Calculated properties

Formula & Space group & System & experiment & Method & Remark & Result \\
\hline
GaInTe$_2$ & #6 & Cd$_{In}$ defect (site 1 of 3), Cd doping level: 16.7% & - & GGA-PBEsol & - & density of states within about 0.4 eV of the Fermi level 0.394 states/eV per atom \\
Zn2SeTe & P3m1 & (11-20) surface, 4.2 Å film & - & GGA-PBE & - & electron affinity 3.14 eV \\
FeTeS & #31 & - & - & r²SCAN & - & computed band gap 0.74 eV \\
Cr$_3$Ge$_2$ & #187 & Si$_{Ge}$ defect (3-fold site), site fraction 1/12 & - & r²SCAN & - & density of states within about 0.4 eV of the Fermi level 0.702 states/eV per atom \\
SnMg$_2$SiN$_4$ & #82 & - & - & PET-MAD-S 1.6+D3(BJ) (machine-learned potential) & - & lowest optical phonon at the zone centre (negative if imaginary) 237.2 cm⁻¹ \\
SnSi$_3$C$_4$ & #156 & - & - & HSE06@PBE & - & computed band gap 1.96 eV \\
SnGe$_2$O$_6$ & #5 & - & - & GGA-PBE & doubtful & hole mass (harmonic mean over directions) 2.158 m_e \\
SrCeO$_3$ (strontium cerate) & #156 & (11$\bar{2}$0) surface plane, slab thickness = 5.8 Å & - & HSE & - & computed band gap 3.61 eV \\
rhombohedral antimony triselenide & - & neutral V$_{Sb}$ defect, cell size N$_{atoms}$ = 35 & - & vdW-DF-cx & - & computed gap between filled and empty levels 0.000 eV \\
α-Zr & P63/mmc & (10-11) surface, 12.1 Å film & - & GGA-PBEsol & - & mean distance to the nearest neighbour 3.056 Å; distance between the film's outermost nuclei 9.868 Å; shortest distance between two atoms 3.025 Å \\
rutile manganese difluoride & #136 & - & band gap = 9.0 eV (rutile), ordered moment = 5 μB (rutile, for Mn) & B3LYP & - & computed widest gap near the Fermi level 4.991 eV; computed gap between filled and empty levels 4.991 eV; largest spin moment on one atom 4.609 μB \\
cubic Laves phase yttrium dialuminide & - & Ga$_{Al}$ defect, site fraction 1/16 & - & GGA-PBE & - & substitution energy -0.10 eV \\
Si$_3$Ge$_2$Sn & #44 & neutral V$_{Ge}$ defect (next to 2 Ge and 2 Sn), 30-atom cell, μ$_i$ = μ$_i$(pure element) & - & r²SCAN & doubtful: it includes the strain energy of another functional's geometry & defect formation energy 2.13 eV \\
Ir$_3$Fe & #221 & neutral V$_{Ir}$ defect, iron-rich, 32 atoms/cell & - & GGA-PBEsol & doubtful & defect formation energy 1.47 eV \\
Al$_8$P$_7$As & #160 & neutral V$_{Al}$ defect (site 5 of 8), 48-atom cell, μ$_i$ = μ$_i$(pure element) & - & MACE-MPA-0 (machine-learned potential) & - & defect formation energy 3.97 eV \\
Cr$_2$BrCl$_5$ & - & 2D slab & - & SCAN & - & net moment 0.75 μB per atom \\
In$_2$Cu$_3$ScO$_6$ & #12 & - & - & HSE & - & computed widest gap near the Fermi level 2.418 eV; computed gap between filled and empty levels 2.418 eV \\
rock-salt RbF & Fm-3m & - & volume = 22.43 Å³/atom (diffraction) & r²SCAN & - & volume 22.4 Å³ per atom \\
Janus SnSSe & #156 & 2D slab, number of layers: 4 & SnSSe (alloy, P-3m1): band gap = 1.59 eV (nanostructure, diffuse reflectance) & PBE+D3 & - & computed band gap 0.37 eV \\
α-PbO2-type germania & - & N$_{O}$ defect, site fraction 1/16 & - & LDA & doubtful: it includes the strain energy of another functional's geometry & substitution energy 4.45 eV \\
AlIn$_4$As$_5$(100) surface & #119 & slab thickness = 6.4 Å & - & GGA-PBEsol & - & surface energy 0.63 J/m² \\
Cs$_6$O$_2$ICl(11$\bar{2}$0) surface & #187 & slab thickness = 8.1 Å & - & SCAN & - & ionization potential 2.48 eV \\
InAs (indium(III) arsenide) & - & film, in (110) orientation,, ~13 Å thick, outermost As replaced by Sb & - & PBE0@PBE & - & ionization potential 5.19 eV \\
MgKAs(11$\bar{2}$0) surface & #186 & slab thickness = 6.7 Å & - & GGA-PBEsol & - & surface energy 0.46 J/m² \\